GGA-PBEsol run on corundum vanadium sesquioxide (R-3c), +1.2% [0001] uniaxial strain finished: V/N = 9.4 A^3/atom; vs experimental value: unstrained V2O3 (R-3c): volume 9.91 Å³/atom (diffraction)
GGA-PBE run on germanium monosulfide (GeS), sheet finished: lowest zone-centre optic mode frequency (negative when imaginary) = 86.50 1/cm
GFN1-xTB (tight binding) run on 8H-SiC (P63mc), -1.5% biaxial strain in the (0001) plane finished: calculated minimum direct band gap = 2.822 eV; vs experimental value: unstrained SiC (3C, F-43m): smallest direct gap 6.0 eV (298 K)
HSE06 run on Pb2SnZrO6 (P4/mmm) finished: calculated band gap = 3.62 eV
GFN1-xTB (tight binding) run on WMo3S6Se2 (Pm) (remark: doubtful: it relaxed to a cell whose proportions differ from the given one's by over 8%) finished: orientationally averaged effective hole mass (harmonic average) = 0.970 m₀, GH = 27.56 GPa, Young's modulus E in the Hill approximation = 70.58 GPa, νH = 0.281
GGA-PBE run on Pb6SeTe5 (C2/m) (remark: doubtful) finished: electron effective mass m* = 0.13 m₀
r²SCAN run on Pb2AlBiO6 (Fm-3m), under 12 GPa pressure finished: V/N = 12.0 A^3/atom
HSEsol run on BaAg2Se2 (P-3m1) finished: calculated minimum direct band gap = 1.468 eV
PBE+U run on ErGd2Ni6Al9 (P6/mmm) finished: cell length a = 9.032 Å, c lattice constant = 4.074 Å
revPBE run on Ba2CaOsO6 (Fm-3m), at 12 GPa finished: DOS near EF (about ±0.2 eV) = 0.463 states/eV per atom, spin polarization around the Fermi energy = 78.01 %, largest atomic spin magnetic moment = 0.965 μB
revPBE run on B2 ZrRu (Pm-3m), at 5 GPa (remark: without LO-TO splitting) finished: highest-frequency Γ mode without LO–TO splitting = 191 1/cm
r²SCAN run on thallium hexachlorostannate (Tl2SnCl6) (Fm-3m), (001) in-plane biaxial strain of -2.4% finished: strain-induced change in total energy = 3.030 meV atom⁻¹, average of the two in-plane principal stresses (tension taken as positive) = -0.780 GPa
r²SCAN run on Si8C5Ge3 (Pm) finished: formation energy = 0.40 eV/atom
GGA-PBEsol run on hexagonal sodium antimonide (P63/mmc), +3% [1-100] uniaxial strain finished: cell length a = 5.410 Å, c lattice constant = 9.422 Å, density = 2.709 g/cm3, mean NN distance = 3.104 Å, shortest center-to-vertex distance in the Sb coordination polyhedron = 3.076 Å, d_max from Sb to its first coordination shell = 3.586 Å; vs experimental value: unstrained Na3Sb (hexagonal, P63/mmc): density 2.67 g/cm³ (calculated density); unstrained Na3Sb (α, hexagonal, P63/mmc): a = 5.36, c = 9.5 Å
MACE-MPA-0 (machine-learned potential) run on YLuAl2O6 (P-3m1), (0001) in-plane biaxial strain of -1.2% finished: V/N = 11.6 A^3/atom
GGA-PBEsol run on hcp nickel (P63/mmc), ↑↓↑↓ spin stacking of (11-20) planes finished: net magnetization = 0.00 μ_B/atom; vs experimental value: Ni (Fm-3m): saturation moment per atom 0.6 μB (bulk)